Calculated properties

tetragonal In1 Ru1 Sc2 (P4/mmm, No. 123), pressure: 3 GPa
functional: mBEEF
calculated electronic band gap: 0.00 eV

tetragonal Mg1 O2 Sr1 (P4/nmm, No. 129), cell parameters taken from BaMgO2
functional: SCAN
calculated electronic band gap: 3.28 eV

tetragonal Ag1 Cu1 Ir1 (P4/nmm, No. 129)
functional: HISS+SOC
calculated electronic band gap: 0.00 eV

orthorhombic ordered Hg0.8Cd0.2Se0.4Te0.6 (Imm2, No. 44), under biaxial strain of -0.5% in the (010) plane
functional: r2SCAN
calculated electronic band gap: 0.00 eV

triclinic C2 I1 N1 O1 (P-1, No. 2)
functional: DD-RSH-CAM
calculated electronic band gap: 5.66 eV

rhombohedral Bi1 K1 Se2 (R3m, No. 160), pressure: 3 GPa
functional: evGW0@PBEsol
calculated electronic band gap: 1.84 eV
expt.: Bi1 K1 Se2 (R-3m): optical gap 1.09 eV (at room temperature, by diffuse reflectance, on a powder)

BaYAgSe3 (Cmcm)
functional: HSE06
calculated electronic band gap: 2.15 eV

orthorhombic Ge1 Hf1 Mo1 (Pnma, No. 62)
functional: PBEsol
calculated electronic band gap: 0.00 eV

Ta2HfW5 (P-4m2)
functional: HSE06
calculated electronic band gap: 0.00 eV

InAl3N2As2 (P3m1), +2.4% shear strain between [1-100] and [11-20]
functional: r2SCAN
calculated electronic band gap: 0.00 eV

Zr3AlC (Pm-3m), on the lattice of Ti3AlC
functional: optB88-vdW
calculated electronic band gap: 0.00 eV

rhombohedral Cs1 Na2 P1 (R-3m, No. 166), cell parameters taken from CsNa2As
functional: HSE06
calculated electronic band gap: 0.79 eV

cubic F6 In1 La1 (Fm-3m, No. 225)
functional: BLYP
calculated electronic band gap: 5.83 eV

trigonal Ge2 Si1 (P3m1, No. 156), under biaxial strain of -1.5% in the (0001) plane
functional: QSGW
calculated electronic band gap: 0.92 eV

TiAl3-type VPt3, -0.75% axial strain in the [110] direction
functional: WC
calculated electronic band gap: 0.00 eV

tetragonal C1 Hf2 O1 (P4/nmm, No. 129)
functional: HSE06
calculated electronic band gap: 0.00 eV